Calculated properties

crystal & symmetry & system & method & result & expt. \\
\hline
KOH·2H$_2$O & Pmm2 & - & r2SCAN+rVV10 & net magnetic moment μ 0.00 μB/atom & - \\
Ba2LuWO6 & Fm-3m & - & HSE06 & theoretical smallest direct band-gap energy E$_g$,dir 1.22 eV & - \\
kesterite-type Cu$_2$SiTe$_4$Zn & - & - & HSE06 & theoretical smallest direct band-gap energy E$_g$,dir 1.45 eV & Cu2SiTe4Zn (stannite, I-42m): band gap 1.47 eV (300 K, direct) \\
vanadyl molybdate & P4/n & bands: r2scan & constrained RPA (on r2SCAN's bands without spin) & partially screened Coulomb interaction U of the frontier d bands (cRPA) 1.7 eV; cRPA U/W ratio of the frontier d bands 2.37; ratio of the intersite electron-transfer energy cost to the hopping-induced orbital broadening 2.35 & - \\
Ba$_2$O & Ibam & - & PBE & net magnetic moment μ 0.00 μB/atom & - \\
defect chalcopyrite zinc indium selenide & - & - & r²SCAN & volume 27.5 Å³ per atom & volume 26.60 Å³/atom (diffraction) \\
Cl$_6$KVW & P3 & - & r2SCAN+U & volume 29.9 Å³ per atom & - \\
AgCsF$_6$Rb & Cm & - & r²SCAN & theoretical smallest direct band-gap energy E$_g$,dir 0.75 eV & - \\
MoNi$_9$ & P$\bar{1}$ & - & PBE & volume 11.3 Å³ per atom & - \\
Sc$_3$Si$_4$TiV & P2$_1$ & - & PBE & theoretical electronic band gap 0.00 eV & - \\
AcBiNi$_2$O$_6$ & R3 & - & r2SCAN+U & max. atomic moment 1.65 μB; volume magnetization μ$_{0M}$ 0.00 T; FM stabilisation energy against the most favourable competing order -76 meV per magnetic atom & - \\
CrO2 & Pnma & - & r2SCAN+U & net magnetic moment μ 0.67 μB/atom & CrO2 (P42/mnm): saturation moment per atom 0.69 μB (low-temperature saturation value) \\
BiClO$_2$Sr & P2$_1$/m & spin-unpolarized & r2SCAN+rVV10 & ρ 5.63 g cm⁻³; cohesive energy 4.57 eV/atom & - \\
Br$_3$Cs$_2$Li & Pmmm & - & r2SCAN+rVV10 & ρ 3.93 g cm⁻³; cohesive energy 3.14 eV/atom & - \\
Ti3B4 & Immm & - & PBE & incompressibility 225 GPa & - \\
CoCuTi$_2$ & P3m1 & - & r²SCAN & ρ 6.53 g cm⁻³; ΔE vs. competing phases 52 meV atom⁻¹; cohesive energy 4.72 eV/atom; total density of states (TDOS) at E$_F$ 0.45 per eV per atom & - \\
BeSiP2 & P-4m2 & - & r²SCAN & volume 16.6 Å³ per atom & - \\
Ge$_2$LiMnO$_6$ & Cmce & - & r2SCAN+U+rVV10 & max. atomic moment 3.28 μB; volume magnetization μ$_{0M}$ 0.00 T; FM stabilisation energy against the most favourable competing order -3.9 meV per magnetic atom & - \\
AcNaTl$_2$ & Fm$\bar{3}$m & - & r2SCAN+rVV10 & formation enthalpy -0.37 eV/atom & - \\
LaBiFe2O6 & Imm2 & - & r2SCAN+U & formation enthalpy -2.17 eV/atom & - \\
FHOV & Cc & - & r²SCAN & ρ 3.61 g cm⁻³; ΔE vs. competing phases 179 meV atom⁻¹; cohesive energy 4.73 eV/atom & - \\
CoCs$_2$F$_6$Pd & I4/mmm & - & r2SCAN+rVV10 & net magnetic moment μ 0.10 μB/atom & - \\
Ag2MnI4 & I-42m & - & r2SCAN+U+rVV10 & net magnetic moment μ 0.00 μB/atom & - \\
VCoRh & I4mm & - & r²SCAN & ρ 9.24 g cm⁻³; cohesive energy 5.15 eV/atom; total density of states (TDOS) at E$_F$ 0.746 per eV per atom & - \\